Simulation summary

[DFT-PBEsol] InGa3Al2N6 (space group #146), -3% biaxial strain in the (0001) plane: electron effective mass m* = 0.21 m0
[PBE+D3(BJ)] GaAlP2 (space group #156), +1% uniaxial strain along [0001]: electron effective mass m* = 0.29 m0
[DFT (LDA)] Al2Zr2O7 (space group #12), at 4 GPa: electron effective mass m* = 1.34 m0
[DFT (LDA)] In3Al3PAs5 (space group #156): electron effective mass m* = 0.06 m0
[DFT-r2SCAN] Cu3AsSe3 (space group #161): electron effective mass m* = 0.35 m0
[DFT-PBE] Sc3C2I (space group #164) (remark: doubtful: the gap is so narrow that the bands may be inverted): electron effective mass m* = 0.43 m0
[DFT-PBEsol] Cs2LiGaH4F2 (space group C2/m), +2% uniaxial strain along [001]: electron effective mass m* = 0.60 m0
[DFT (LDA)] Y2ScInN4 (space group #160): electron effective mass m* = 0.38 m0
[mBJ] zirconium titanate (ZrTiO4) (space group #115), at 4 GPa (remark: doubtful): electron effective mass m* = 1.50 m0
[PBEsol+D3(BJ)] CsLiSnN2 (space group #115), -0.5% biaxial strain in the (001) plane: electron effective mass m* = 0.22 m0
[DFT-PBE] BaSrZnO3 (space group Imm2): electron effective mass m* = 0.58 m0
[DFT-r2SCAN] Ba2OBr2 (space group Cmmm): electron effective mass m* = 0.61 m0
[PBEsol+D3] zinc-blende GaAs (space group F-43m): electron effective mass m* = 0.03 m0 [experiment: electron mass = 0.067 m_e (zinc blende, literature value)]
[DFT-r2SCAN] KLaHfTiO6 (space group #216), at 2 GPa (remark: doubtful): electron effective mass m* = 0.66 m0
[DFT-PBE] Zr3GeO8 (space group Cmmm): electron effective mass m* = 0.69 m0
[DFT-r2SCAN] Ga3Al5As8 (space group #156), +2.4% biaxial strain in the (11-20) plane, other dimensions held: electron effective mass m* = 0.10 m0
[DFT-PBE] GaNbC2 (space group #186), +3% biaxial strain in the (11-20) plane (remark: doubtful: the gap is so narrow that the bands may be inverted): electron effective mass m* = 0.33 m0
[DFT-PBEsol] Na2PtH4 (space group #139): electron effective mass m* = 0.52 m0
[DFT-PBE] InAl4N5 (space group #160): electron effective mass m* = 0.28 m0
[mBJ] rutile (titanium dioxide), +1.5% shear strain between [100] and [001] (remark: doubtful): electron effective mass m* = 0.85 m0 [experiment: unstrained TiO2 (anatase, I41/amd): electron mass = 1 m_e (approximate)]
[DFT-PBE] HfSi2O6 (space group #21), +3% shear strain between [001] and [100]: electron effective mass m* = 0.58 m0
[DFT-PBE] lead titanate (PbTiO3) (space group #221), on the lattice of PbZrO3 (remark: doubtful): electron effective mass m* = 0.79 m0
[DFT-PBE] Mg2HfZrO6 (space group #123): electron effective mass m* = 0.24 m0
[DFT-PBE] In2GaAl3N6 (space group #159): electron effective mass m* = 0.17 m0